First-principles data

Within optB88-vdW, neutral Se on the Te site (next to 3 W) in orthorhombic WMoSe2Te2 in Pmm2, orthorhombic (24-atom cell) is found to have a theoretical widest gap near the Fermi level of 0.725 eV and a theoretical gap between filled and empty levels of 0.725 eV.

In experiments on undoped ScCuO2 (3-layer polytype, R-3m), the optical gap is 3.88 eV (powder, UV-vis absorption spectra). A Pt atom occupying a Cu lattice site in delafossite ScCuO2 in R-3m, rhombohedral (1 in 7) was studied in TM, where its theoretical widest gap near the Fermi level equals 1.840 eV and its theoretical gap between filled and empty levels equals 0.000 eV.